DFT results

Mn2SbPSe6 (space group R3) | LDA | electronic density of states near the Fermi level (within about 0.2 eV) 0.511 states/eV per atom | spin polarization near the Fermi level 36.92 % | largest on-site spin moment 3.732 μB
ordered GaTe0.5Se0.5 (space group R3m) | rev-vdW-DF2 (remark: without LO-TO splitting) | highest-frequency Γ mode without LO–TO splitting 281 cm-1
TaNbCo4 (space group R-3m), +1.5% biaxial strain in the (0001) plane | LDA | electronic density of states near the Fermi level (within about 0.4 eV) 1.501 states/eV per atom | largest on-site spin moment 0.000 μB
SiHfO4 (space group P4/nbm) | GGA-PBEsol (remark: doubtful) | mass density 7.896 g/cm^3 [expt.: SiHfO4 (hafnon, zircon type, I41/amd): density 7 g/cm³]
tetragonal Cu2HgI4, +2.4% biaxial strain in the (100) plane | LDA | harmonic mean of the directional hole effective masses 0.367 m0 | strain energy per atom 2.212 meV atom⁻¹ | mean biaxial stress (tension positive) 0.467 GPa
rhombohedral Cr2Se3, +1.2% biaxial strain in the (0001) plane | WC | largest on-site spin moment 3.306 μB [expt.: unstrained Cr2Se3 (R-3): ordered moment 2.6 μB (for Cr, 6.5 K, quoted from the magnetic structure study of Adachi et al.)]
LiAgFeF4 (space group Pc) | PBE+U | length of lattice vector a 6.162 Å | lattice constant b 5.583 Å | c-axis length 5.619 Å | β (conventional cell) 111.6 degrees
MnCo3 (space group Pm-3m) | r²SCAN (remark: doubtful) | mean atomic volume 11.7 Å³ per atom
V3Pd5Pb2 (space group R-3m) | GGA-PBE | largest on-site spin moment 2.210 μB
Ir2Co5Ni (space group C2/m), +1.6% uniaxial strain along [100] | MACE-MPA-0 (machine-learned potential) | mean atomic volume 12.2 Å³ per atom
ordered Cd0.5Zn0.5S0.5Se0.5 (space group R3m) | GGA-PBE | mean atomic volume 24.7 Å³ per atom
LiNb2O5 (space group Pnma), on the lattice of LiV2O5 | r²SCAN | average nearest-neighbor distance 1.869 Å | mean radius of the first coordination shell around the niobium site 1.862 Å
ScCu3Al2O6 (space group C2/m) | SevenNet-0+D3(BJ) (machine-learned potential) (remark: without LO-TO splitting) | highest-frequency Γ mode without LO–TO splitting 706 cm-1
luzonite-type In0.25Ga0.75As | r²SCAN | theoretical lowest direct band-gap energy E_dir 0.588 eV [expt.: In0.25Ga0.75As (alloy, F-43m): band gap 1.18 eV (film, strained on GaAs, optical measurement)]
rutile HfO2 | LDA | theoretical lowest direct band-gap energy E_dir 3.748 eV [expt.: HfO2 (phase not stated): smallest direct gap 5.9 eV]
Ge7C (space group P-43m), +3% biaxial strain in the (001) plane | GGA-PBEsol | mass density 5.275 g/cm^3 | average nearest-neighbor distance 2.253 Å | minimum distance from C to its nearest neighbors 2.127 Å | longest center-to-vertex distance in the C coordination polyhedron 2.127 Å | (001) out-of-plane strain -2.653 %